First-principles data

ordered Y3Sc0.5In0.5N4 in No. 12, [001] axis strained by +2.25%, remaining dimensions unchanged
functional: PBE
calculated minimum direct band gap: 0.755 eV

In5Cl9 in No. 167, (0001)-plane biaxial strain: -1.2%
functional: PBEsol
remark: doubtful: the k-points may have missed a band edge, or a crossing of bands
calculated minimum direct band gap: 2.676 eV

HfSe2, sheet
functional: LAK
calculated minimum direct band gap: 2.048 eV

ZrGeO4 in No. 115
functional: GW (G₀W₀@PBEsol)
calculated minimum direct band gap: 2.265 eV

tetragonal PbTiO3 in No. 99
functional: GW (G₀W₀@PBE)
calculated minimum direct band gap: 3.793 eV

PbBr2 in Cmce, +3% biaxial strain in the (001) plane
functional: PBE0@PBE
calculated minimum direct band gap: 4.178 eV
experimental value: unstrained PbBr2 (Pnma): optical gap 3.93 eV (8 K, two-photon excitation spectroscopy)

Bi6Te5Se in No. 156
functional: HSE06@PBE
remark: doubtful: the gap is so narrow that the bands may be crossed or inverted
calculated minimum direct band gap: 0.127 eV

ordered Ge0.75Si0.25 in No. 187, uniaxial strain ε = -1% along [0001]
functional: HSE06
calculated minimum direct band gap: 0.814 eV

ordered In0.5Ga0.25Al0.25As0.5P0.5 in No. 25, applied [100]–[010] shear of +4.5%
functional: PBEsol+D3
calculated minimum direct band gap: 0.752 eV

Ca2Mg4AsBi3 in No. 8, uniaxial strain ε = -2.4% along [001]
functional: HSE06@PBE
calculated minimum direct band gap: 1.001 eV

Pb2MgSeTe2 in P3m1, at 3 GPa
functional: LDA
remark: doubtful: the gap is so narrow that the bands may be crossed or inverted
calculated minimum direct band gap: 0.517 eV

ordered GaTe0.25Se0.5S0.25 in No. 160, (0001)-plane biaxial strain: +1.5%
functional: PBE+D3(BJ)
calculated minimum direct band gap: 0.393 eV

Ge2PtS3Se3, isolated sheet, +1% in-plane biaxial strain
functional: PBE
calculated minimum direct band gap: 0.697 eV

ZrSiC2 in No. 186, (0001)-plane biaxial strain: -2%
functional: GW (G₀W₀@PBE)
calculated minimum direct band gap: 1.099 eV

MgZn5O6 in No. 156, (0001)-plane biaxial strain: -1%
functional: PBE0@PBE
calculated minimum direct band gap: 3.431 eV

NaGaSe2 in No. 140
functional: PBEsol
calculated minimum direct band gap: 1.637 eV

BaSnO3 in No. 65, fixed PbSnO3 cell
functional: GW (G₀W₀@PBE)
calculated minimum direct band gap: 2.175 eV
experimental value: unstrained BaSnO3 (cubic perovskite, Pm-3m): smallest direct gap 3.1 eV (single crystal, optical transmission)

YScGa4N6 in Cm
functional: B3LYP
calculated minimum direct band gap: 4.367 eV

ordered In0.75Ga0.25S in No. 6
functional: LDA
calculated minimum direct band gap: 0.678 eV

Cd3Se2Te in P3m1, +3% biaxial strain in the (0001) plane, other dimensions held
functional: B3LYP
calculated minimum direct band gap: 1.095 eV

SrCaNCl in No. 160, (0001)-plane biaxial strain: +1.2%
functional: PBE
calculated minimum direct band gap: 2.169 eV

Hf3TiO8 in P-4m2
functional: GW (G₀W₀@PBE)
calculated minimum direct band gap: 3.934 eV

HfSSe in No. 156
functional: LDA
calculated minimum direct band gap: 1.403 eV

Ba2ScTaO6 in P4/mmm, on the lattice of Ba2AlTaO6
functional: AM05
calculated minimum direct band gap: 0.925 eV
experimental value: unstrained Ba2ScTaO6 (Fm-3m): band gap 4.66 eV (powder, diffuse reflectance)

ilmenite-type LiNbO3
functional: PBEsol
calculated minimum direct band gap: 3.954 eV
experimental value: LiNbO3 (R3c): smallest direct gap 4.3 eV (single crystal, 298 K, direct transition)

ordered Cd0.5Zn0.5F2 in No. 65, at a pressure of 6 GPa
functional: PBEsol+D3
calculated minimum direct band gap: 3.211 eV

2H-SiC in P63mc, started as wurtzite
functional: r2SCAN
calculated minimum direct band gap: 4.440 eV
experimental value: SiC (3C, F-43m): smallest direct gap 6.0 eV (298 K)

cubic BaZrO3 in Pm-3m, at 1.5 GPa
functional: HSE06
calculated minimum direct band gap: 4.976 eV
experimental value: BaZrO3 (cubic perovskite, Pm-3m) at ambient pressure: smallest direct gap 4.89 eV (UV-visible transmittance)

ordered GeS1.75Se0.25 in No. 160, fixed Sn4S7Se cell
functional: HSE06
calculated minimum direct band gap: 1.071 eV

sphalerite-type CdTe, (001)-plane biaxial strain: +2.4%
functional: PBE+SOC
calculated minimum direct band gap: 0.196 eV
experimental value: unstrained CdTe (F-43m): band gap 1.56 eV (0 K)

BeSeO4 in No. 82
functional: LDA
calculated minimum direct band gap: 4.595 eV

BiCl3 in No. 221, (001)-plane biaxial strain: -1%
functional: GLLB-SC
calculated minimum direct band gap: 2.097 eV